First-principles data

At the DFT-PBEsol level, Pb2 Se3 Te2 Zn3 in R3m (at 1 GPa) shows an atomic volume of 29.2 Å3/atom. At the rVV10 level, Fe1 Ga1 Mn1 V1 in F-43m (+1.2% uniaxial strain along [111]) shows an atomic volume of 12.2 Å3/atom. According to DFT-HSE06, Be2Zn3S5 in R3m (-1.2% uniaxial strain along [0001]) has an atomic volume of 17.6 Å3/atom. At the DFT-r2SCAN level, NaF2H in R-3m shows an atomic volume of 11.4 Å3/atom. Measurements on it find a volume of 11.98 Å³/atom (diffraction). At the r²SCAN+rVV10 level, Te2 V1 in P6_3mc shows an atomic volume of 26.5 Å3/atom. When Te2 V1 (C2/m) is measured, the volume is 24.47 Å³/atom (diffraction). According to SevenNet-l3i5 (machine-learned potential), Co4N in Pm-3m has an atomic volume of 10.3 Å3/atom. According to r²SCAN+D3(BJ)-ATM, C6H10Cl4N4Sn in P-1 has an atomic volume of 13.6 Å3/atom. According to DFT-HSE06, Al2 Mg1 O6 Pb1 in R3 has an atomic volume of 10.0 Å3/atom. At the DFT-r2SCAN level, Ge1 Pb7 Sn8 in P-4 (at 1 GPa) shows an atomic volume of 36.4 Å3/atom. At the DFT-PBEsol level, Fe4 Re1 V1 in F-43m (+1% biaxial strain in the (001) plane) shows an atomic volume of 11.4 Å3/atom. According to SevenNet-l3i5 (machine-learned potential), Cu3 F7 Ru1 in Cm has an atomic volume of 12.9 Å3/atom. According to MACE-MPA-0 (machine-learned potential), Cr2 S3 in R-3c has an atomic volume of 17.2 Å3/atom. According to DFT (LDA), Mn2CoGe in F-43m (at 4 GPa) has an atomic volume of 10.7 Å3/atom. According to DFT-HSE06, Au8 Fe3 in C2/m has an atomic volume of 16.7 Å3/atom. At the HISS level, Au1 Ni2 Zn1 in P4/mmm (at 5 GPa) (remark: doubtful: the cell isn't fully relaxed) shows an atomic volume of 13.5 Å3/atom. According to DFT-PBEsol, C2 N3 Si1 Ti4 in R3m has an atomic volume of 9.3 Å3/atom.